First-principles data

α-BaZrP2O8 (No. 12)
functional: HSE
lattice constant a: 8.662 Å
lattice constant b: 5.314 Å
lattice constant c: 7.905 Å
density: 3.824 g/cm³
mean distance to the nearest neighbour: 1.676 Å
β of the conventional cell: 92.70 °
expt.: a = 8.563, b = 5.308, c = 7.896 Å (298 K, powder X-ray diffraction, on the paper's own axes)

Cd2Ge3O8 (C2/m)
functional: MACE-MPA-0 (machine-learned potential)
formation energy: -1.65 eV/atom

Y3Cu4Ge4 (No. 71), +3% uniaxial deformation along [001]
functional: HSE
remark: doubtful: the average over energy may be far from the value at the Fermi level itself, and can even change the other way
density of states within about 0.4 eV of the Fermi level: 0.171 states/eV per atom

LiAgBa2Te2F2 (No. 115)
functional: GGA-PBEsol
bulk modulus: 45 GPa

La2RhIn8 (No. 123)
functional: SevenNet-l3i5 (machine-learned potential)
formation energy: -0.50 eV/atom

zirconium(IV) sulfide (ZrS2) (No. 186), -1% equibiaxial strain in (0001)
functional: HSE06+D3
theoretical smallest direct gap: 2.553 eV
hole mass (harmonic mean over directions): 0.392 m_e
energy relative to the unstrained cell: 2.521 meV/atom
mean in-plane stress, positive in tension: -1.648 GPa

IrCoSi (No. 129)
functional: r²SCAN
density: 12.67 g/cm³
mean distance to the nearest neighbour: 2.310 Å
lattice constant a: 3.539 Å
lattice constant c: 5.845 Å
mean distance from the Co site to its 12 nearest neighbours: 2.498 Å

orthorhombic inverse perovskite Ca3SiO (No. 62), -2.25% uniaxial deformation along [100]
functional: HSE
lattice constant a: 6.505 Å
lattice constant b: 9.452 Å
lattice constant c: 6.704 Å
density: 2.648 g/cm³
mean distance to the nearest neighbour: 2.500 Å
shortest distance from Si to its first shell of neighbours: 3.098 Å
expt.: Ca3SiO (Pnma): a = 6.666, b = 9.426, c = 6.676 Å (diffraction, on the paper's own axes)